When cubic perovskite KMnF3 (Pm-3m) is calculated with HSE06+D3, the Mn spin moment is 4.23 Bohr magnetons. As measured, KMnF3 (Pm-3m) has an ordered moment of 5.1 μB (perovskite, for Mn, neutron diffraction).
We ran revTPSS on LaCoGe3 (I4mm) and found that its Co spin moment is 0.00 Bohr magnetons.
We ran PBEsol on Tl2BiP2S7 (C2/c) and found that its E_f is -0.39 eV atom⁻¹.
We ran r2SCAN0 on 1T-FeI2 and found that its average volume per atom is 34.1 Å^3/atom.
We ran r2SCANh on ordered Ba0.5Sr0.5TiO3 (Fm-3m) and found that its a-axis length is 7.881 Å.
We ran r2SCANh on CsSbSe2 (P2_1/c) and found that its computed minimum direct energy gap is 2.27 eV.
When TeCl4 (C2/c) is calculated with PBE (remark: it relaxed far from the starting structure), the computed VBM–CBM gap is 3.18 eV.
When CdCl2-type NiCl2 (R-3m) is calculated with r2SCAN+rVV10, the Ni spin moment is 1.59 Bohr magnetons. Experimentally, it has an ordered moment of 2.11 μB (CdCl2 type, for Ni).
When CaZn2P2 (P-3m1) is calculated with revTPSS, the average volume per atom is 18.8 Å^3/atom. Experiment gives it a volume of 19.31 Å³/atom (diffraction).
When Tl2Cu2SnS4 (Ibam) is calculated with rev-vdW-DF2, the E_f is -0.35 eV atom⁻¹.
We ran r2SCANh on Sm2Mn3Sb4S12 (C2/m) (remark: 4f levels left out) and found that its computed VBM–CBM gap is 1.78 eV. When it is measured, the optical gap is 1.5 eV.
We ran optB88-vdW on K2Mn(SO4)2·2H2O (P-1) and found that its a-axis length is 6.506 Å, its cell parameter along the b axis is 7.273 Å, its c is 10.727 Å, its angle between the b and c axes is 72.68 degrees, its crystallographic angle β is 74.30 degrees and its interaxial angle gamma is 70.33 degrees.
When delta-Y2S3 is calculated with vdW-DF2, the average volume per atom is 25.4 Å^3/atom. In experiments on it, the volume is 23.57 Å³/atom (293 K, diffraction).
We ran rVV10 on LaRu4P12 (Im-3) and found that its E_f is -0.63 eV atom⁻¹.
We ran PBE+D3 on Zr2SnC MAX phase (P6_3/mmc) and found that its a-axis length is 3.336 Å and its c is 14.617 Å. As measured, Zr2SnC (P63/mmc) has a = 3.358, c = 14.57 Å (211 MAX phase).
When gray As (R-3m) is calculated with HSEsol (remark: it relaxed far from the starting structure), the K0 is 21 GPa. As measured, As (R-3m) has a bulk modulus of 63.1 GPa (298 K).